First-principles data

| Crystal | Symmetry | Case | Theory | Remark | Result | observed |
|---|---|---|---|---|---|---|
| tetragonal In2 Mg1 O6 Si1 | I4/m, #87 | - | r2SCAN meta-GGA | - | cell volume per atom 10.0 Å³/atom | - |
| BaZrIr | P4/nmm | neutral Zr interstitial, 24-atom cell | GGA-PBEsol | - | DOS within ~0.4 eV of E$_{F}$ 0.870 states/eV per atom | - |
| tetragonal Ga8 Ru1 Zr2 | P4/mmm, #123 | Ga-site Cd (CdGa) (site 2 of 3), 1/32 substitution | HSE06 hybrid DFT | - | DOS within ~0.4 eV of E$_{F}$ 0.308 states/eV per atom | - |
| monoclinic Ca2 O6 Pb1 Sn1 | P2$_{1}$/c, #14 | - | r2SCAN+rVV10 | - | effective mass of electrons 0.47 m_0 | - |
| As4 W5 | - | slab cut parallel to the (110) plane, ~14 Å thick | rev-vdW-DF2 | - | DOS within ~0.2 eV of E$_{F}$ 0.572 states/eV per atom | - |
| hexagonal Ag15 Pt1 | P$\bar{6}$m2, #187 | neutral C interstitial defect ($\mathrm{C_{i}}$), supercell of 32 atoms | SG4 | - | DOS within ~0.4 eV of E$_{F}$ 0.282 states/eV per atom | - |
| monoclinic Hg1 Mg2 Te4 Zn1 | Pm, #6 | neutral Te vacancy (VTe) (next to 1 Hg and 3 Mg), supercell of 32 atoms | SOGGA11-X | - | calculated widest DOS gap near the Fermi level E$_{F}$ 3.437 eV; calculated energy of the lowest unoccupied state relative to the highest occupied state 3.437 eV | - |
| hexagonal Ga3 Rh1 Ti2 | P6$_{3}$/mmc, #194 | - | r2SCAN meta-GGA | - | DOS within ~0.4 eV of E$_{F}$ 0.547 states/eV per atom | - |
| monoclinic Fe1 Ru1 Te4 | P2/m, #10 | Te-site Bi (BiTe) (3-fold site), 1/16 substitution | r2SCAN meta-GGA | - | substitution energy 0.92 eV | - |
| tetragonal Cu2 Hf1 Si2 | I4/mmm, #139 | (100) surface, 3.7 Å thick layer | HSE06 hybrid DFT | - | DOS within ~0.2 eV of E$_{F}$ 0.408 states/eV per atom | - |
| MnAgAl2 | P4/mmm | - | GGA-PBEsol | - | DOS within ~0.4 eV of E$_{F}$ 0.507 states/eV per atom; spin polarisation near the Fermi level -32.07 %; maximum local spin moment 1.952 Bohr magnetons | - |
| Ir3 Rh1 | - | slab cut parallel to the (111) plane, ~9 Å thick | GGA-PBEsol | doubtful | DOS within ~0.2 eV of E$_{F}$ 1.137 states/eV per atom | - |
| cubic Al1 Fe1 Ni1 Ti1 | F$\bar{4}$3m, #216 | neutral Al vacancy (VAl), supercell of 32 atoms | r2SCAN+rVV10 | - | DOS within ~0.4 eV of E$_{F}$ 0.501 states/eV per atom; spin polarisation near the Fermi level 36.61 %; net spin magnetisation per cell 5.009 Bohr magnetons; maximum local spin moment 1.018 Bohr magnetons | - |
| tetragonal Ca4 P1 Sn1 | P4/mmm, #123 | - | r2SCAN meta-GGA | - | a-axis lattice constant 5.073 Å; c-axis length 7.193 Å | - |
| rhombohedral Ge3 Se3 Sn1 Te1 | R3m, #160 | - | HISS+SOC | - | calculated band gap E$_{g}$ 0.43 eV | - |
| rhombohedral As4 Ga4 In1 P1 | R3m, #160 | (11$\bar{2}$0) surface, 6.0 Å thick layer | HSE06 hybrid DFT | - | calculated band gap E$_{g}$ 0.93 eV | - |
| trigonal vanadium(III) chloride (VCl$_{3}$) | P$\bar{3}$1m, #162 | - | GGA-PBEsol | - | calculated band gap E$_{g}$ 0.00 eV | VCl3 (R-3): band gap = 2.08 eV (film, 1 layer, 4.3 K, scanning tunnelling spectroscopy) |
| Hf2TiS6 | - | neutral S vacancy in a sheet, 36-atom cell | HSE06 hybrid DFT | - | calculated energy of the lowest unoccupied state relative to the highest occupied state 1.094 eV; net spin magnetisation per cell 2 Bohr magnetons; maximum local spin moment 0.764 Bohr magnetons | - |
| orthorhombic C1 Fe2 P1 Sc1 | Cmcm, #63 | - | PBEsol+DMFT | - | calculated band gap E$_{g}$ 0.00 eV | - |
| CaHg | - | (110) film, about 10 Å thick, with Cd for the outermost Hg | DFT-LDA | - | calculated band gap E$_{g}$ 0.00 eV | - |
| monoclinic Hf2 Mo3 Si4 | P2$_{1}$/c, #14 | - | r2SCAN meta-GGA | - | formation enthalpy -0.67 eV per atom | - |
| monoclinic Ge4 Nb1 W1 | C2/m, #12 | - | MACE-MPA-0 (machine-learned potential) | - | modulus of rigidity (Hill average) 107.8 GPa; aggregate Young's modulus Y (VRH) 263.6 GPa; Hill-averaged Poisson ratio 0.223; longitudinal acoustic velocity (polycrystalline average) 5.549 km s⁻¹; shear sound speed (polycrystalline) 3.314 km s⁻¹; Debye temperature (elastic) 433.4 K | - |
| tetragonal Al1 In4 Sb5 | I$\bar{4}$, #82 | Al-site Ti (TiAl), 1/4 substitution | vdW-DF2 | doubtful: it includes the strain energy of another functional's geometry | substitution energy 0.87 eV | - |
| Ag1 Al2 Au2 Sr1 | - | slab cut parallel to the (11$\bar{2}$0) plane, approximately 9 Å thick, with Cd on the outermost Ag sites | HSE06 hybrid DFT | doubtful | DOS within ~0.2 eV of E$_{F}$ 0.293 states/eV per atom | - |